formula & symmetry & system & theory & remark & result & experiment \\
\hline
tetragonal MgNi & P4/mmm & - & hybrid DFT (HSE06) & - & D(E) averaged from about 0.2 eV below to about 0.2 eV above E$_{F}$ 0.216 states/eV per atom; mean carrier speed at the Fermi energy 9.179 10⁵ m/s & - \\
orthorhombic La$_{2}$AgSi & Pmmm & - & DFT (PBEsol) & - & D(E) averaged from about 0.2 eV below to about 0.2 eV above E$_{F}$ 0.793 states/eV per atom; mean carrier speed at the Fermi energy 3.350 10⁵ m/s; Hill shear modulus 22.24 GPa; Young's modulus E in the Hill approximation 59.53 GPa; ħω_p (directional average) 3.804 eV; ⟨ρλ⟩ (orientational average) 15.94 10⁻¹⁶ Ω m² & - \\
fcc Ir & Fm-3m & - & DFT (r2SCAN) & - & D(E) averaged from about 0.2 eV below to about 0.2 eV above E$_{F}$ 0.878 states/eV per atom; mean carrier speed at the Fermi energy 8.159 10⁵ m/s; ħω_p (directional average) 10.78 eV; ⟨ρλ⟩ (orientational average) 3.738 10⁻¹⁶ Ω m² & Ir (Fm-3m): product of resistivity and mean free path 3.8 10⁻¹⁶ Ω m² (film, 295 K, by Fuchs' model, Fuchs-Sondheimer fit of resistivity against thickness) \\
hexagonal OsB & P$\bar{6}$m2 & - & TPSS & - & D(E) averaged from about 0.2 eV below to about 0.2 eV above E$_{F}$ 0.260 states/eV per atom; mean carrier speed at the Fermi energy 7.478 10⁵ m/s & - \\
tetragonal KCo$_{2}$As$_{2}$ & I4/mmm & - & DFT (r2SCAN) & - & D(E) averaged from about 0.2 eV below to about 0.2 eV above E$_{F}$ 0.411 states/eV per atom; ħω_p (directional average) 3.159 eV; in-plane Drude plasma frequency 3.723 eV; c-axis unscreened plasma energy 1.493 eV; ⟨ρλ⟩ (orientational average) 23.15 10⁻¹⁶ Ω m²; basal-plane resistivity scaling figure of merit (ρ$_{0λ}$) 16.51 10⁻¹⁶ Ω m² & - \\
rhombohedral IrNi$_{2}$Ge$_{4}$ & R$\bar{3}$m & - & BEEF-vdW & - & D(E) averaged from about 0.2 eV below to about 0.2 eV above E$_{F}$ 0.365 states/eV per atom & - \\
cubic Rb$_{2}$NaCaF$_{6}$ & Fm$\bar{3}$m & at 3 GPa & HISS & doubtful: a missing or small moment may come from starting with too little spin, or none & D(E) averaged from about 0.2 eV below to about 0.2 eV above E$_{F}$ 1.314 states/eV per atom & - \\
orthorhombic ordered Ba$_{0.5}$Sr$_{0.5}$Al$_{2}$ & Imm2 & - & DFT (r2SCAN) & - & D(E) averaged from about 0.2 eV below to about 0.2 eV above E$_{F}$ 0.130 states/eV per atom; ħω_p (directional average) 2.058 eV; ⟨ρλ⟩ (orientational average) 70.40 10⁻¹⁶ Ω m² & - \\
tetragonal Y$_{3}$RuNi$_{2}$ & P4/mmm & - & optB88-vdW & - & D(E) averaged from about 0.2 eV below to about 0.2 eV above E$_{F}$ 0.548 states/eV per atom & - \\
HfAu4 & I4/m & - & AM05 & - & D(E) averaged from about 0.2 eV below to about 0.2 eV above E$_{F}$ 0.262 states/eV per atom & - \\
tetragonal Au$_{3}$AgNi$_{2}$ & P4/mmm & - & hybrid DFT (HSE06) & doubtful: the cell isn't fully relaxed & D(E) averaged from about 0.2 eV below to about 0.2 eV above E$_{F}$ 0.241 states/eV per atom; spin polarization ratio near the Fermi energy -7.88 %; largest local magnetic moment (spin contribution) 1.014 μ_B & - \\
rhombohedral MgY$_{4}$Zn$_{2}$Al & R$\bar{3}$m & - & HISS & - & D(E) averaged from about 0.2 eV below to about 0.2 eV above E$_{F}$ 0.583 states/eV per atom & - \\
rutile NbO$_{2}$ & P4$_{2}$/mnm & on the lattice of MoO2 & LAK & - & D(E) averaged from about 0.2 eV below to about 0.2 eV above E$_{F}$ 0.776 states/eV per atom & - \\
tetragonal BeCdSn$_{2}$Bi$_{4}$ & I$\bar{4}$ & - & DFT (LDA) & - & D(E) averaged from about 0.2 eV below to about 0.2 eV above E$_{F}$ 0.123 states/eV per atom & - \\
BaCaAu2Ag2 & P-3m1 & - & hybrid DFT (HSE06) & - & D(E) averaged from about 0.2 eV below to about 0.2 eV above E$_{F}$ 0.283 states/eV per atom; Hill shear modulus 18.20 GPa; Young's modulus E in the Hill approximation 48.26 GPa; elastic constant C$_{11}$ 89.01 GPa; elastic constant C$_{12}$ 56.41 GPa; elastic constant C$_{13}$ 23.65 GPa & - \\
SrAuCuSi2 & I-4m2 & +1.6% uniaxial strain along [001], other dimensions held & optB88-vdW & - & D(E) averaged from about 0.2 eV below to about 0.2 eV above E$_{F}$ 0.318 states/eV per atom; E$_{strain}$ 2.114 meV atom⁻¹; uniaxial stress (tension positive) 2.349 GPa & - \\
rhombohedral AgCuAl$_{4}$ & R$\bar{3}$m & - & rMS-RPBEl & - & D(E) averaged from about 0.2 eV below to about 0.2 eV above E$_{F}$ 0.279 states/eV per atom & - \\
tetragonal ZrNbMo & I4mm & - & r2SCAN+rVV10 & - & D(E) averaged from about 0.2 eV below to about 0.2 eV above E$_{F}$ 1.167 states/eV per atom; mean carrier speed at the Fermi energy 3.408 10⁵ m/s & - \\
tetragonal VMnGa & I4mm & +1.5% uniaxial strain along [001], other dimensions held & hybrid DFT (HSE06) & - & D(E) averaged from about 0.2 eV below to about 0.2 eV above E$_{F}$ 0.554 states/eV per atom; mean carrier speed at the Fermi energy 4.231 10⁵ m/s; E$_{strain}$ 2.364 meV atom⁻¹; uniaxial stress (tension positive) 3.732 GPa & - \\
tetragonal TiHfSb & I4/mmm & on the lattice of TiTaSb & rev-vdW-DF2 & - & D(E) averaged from about 0.2 eV below to about 0.2 eV above E$_{F}$ 0.985 states/eV per atom & - \\
orthorhombic NiSi & Pmmn & - & DFT (PBEsol) & - & D(E) averaged from about 0.2 eV below to about 0.2 eV above E$_{F}$ 0.232 states/eV per atom; mean carrier speed at the Fermi energy 4.624 10⁵ m/s; ħω_p (directional average) 3.939 eV; ⟨ρλ⟩ (orientational average) 18.40 10⁻¹⁶ Ω m² & NiSi (Pnma): plasma energy 3.8 eV (Drude fit to optical constants) \\
VMoSi & Ima2 & on the lattice of TiMoSi & hybrid DFT (HSE06) & - & D(E) averaged from about 0.2 eV below to about 0.2 eV above E$_{F}$ 0.498 states/eV per atom & - \\
tetragonal VTa$_{2}$W$_{3}$ & P4/mmm & on the lattice of TiTa2W3 & OFR2 & - & D(E) averaged from about 0.2 eV below to about 0.2 eV above E$_{F}$ 0.854 states/eV per atom & - \\
cubic SrCu$_{5}$ & F$\bar{4}$3m & - & mBEEF & - & D(E) averaged from about 0.2 eV below to about 0.2 eV above E$_{F}$ 0.555 states/eV per atom & - \\